Calculated properties

Hf5Te4 (space group I4/m) | MS1 | calculated band gap: 0.00 eV
GaAlBSb3 (space group Cm) | PBE0 | calculated band gap: 1.24 eV
ZnCu2SiS3Te (space group P1) | r2SCAN | conduction-band effective mass: 0.25 m₀
Au3In (space group Pmmn), +0.75% biaxial strain in the (001) plane | SOGGA | density of electronic states g(E) within roughly 0.2 eV on either side of the Fermi level: 0.312 states/eV per atom | average in-plane stress (tensile positive): 1.068 GPa
PbGe3SSe3 (space group Cm) | PBEsol+U | mean atomic volume: 22.9 Å3/atom
TlSiP (space group R3m) | BLYP | formation energy per atom: 0.19 eV per atom
Zr3PdSi3 (space group C2/m) | MACE-MPA-0 (machine-learned potential) | formation energy per atom: -0.94 eV per atom
SbSnPS6 (space group R3) | PBEsol | formation energy per atom: -0.16 eV per atom
fcc Rh, +1% strain applied along the [110] axis | PBEsol | mean atomic volume: 13.6 Å3/atom [observed: unstrained Rh (Fm-3m): volume = 13.75 Å³/atom (diffraction)]
MnSbS2Br (space group C2/m), under biaxial strain of -1% in the (001) plane | LDA | mean atomic volume: 21.2 Å3/atom [observed: unstrained MnSbS2Br (C2/m): volume = 23.38 Å³/atom (diffraction)]
GaAuSe2 (space group Ibam) | PET-OMat-S+D3(BJ) (machine-learned potential) | mean atomic volume: 22.2 Å3/atom
InNb2Ti (space group P42/mmc) | HSE06 | density of electronic states g(E) within roughly 0.2 eV on either side of the Fermi level: 0.939 states/eV per atom
CdZn3Mg4S8 (space group C2) | r2SCAN | formation energy per atom: -1.28 eV per atom
Nb (space group Im-3m) | HISS | K0: 189 GPa [observed: bulk modulus = 169 GPa (bcc)]
MgZnSe2 (space group P3m1) | PBEsol+D3 | formation energy per atom: -0.88 eV per atom
post-perovskite MgGeO3 (space group Cmcm) | HSE06+BSE | power reflection coefficient at 589 nm: 10.04 % | 589 nm refractive index: 1.927 [observed: MgGeO3 (phase not stated): refractive index = 1.759 (at 589 nm, greatest principal value)]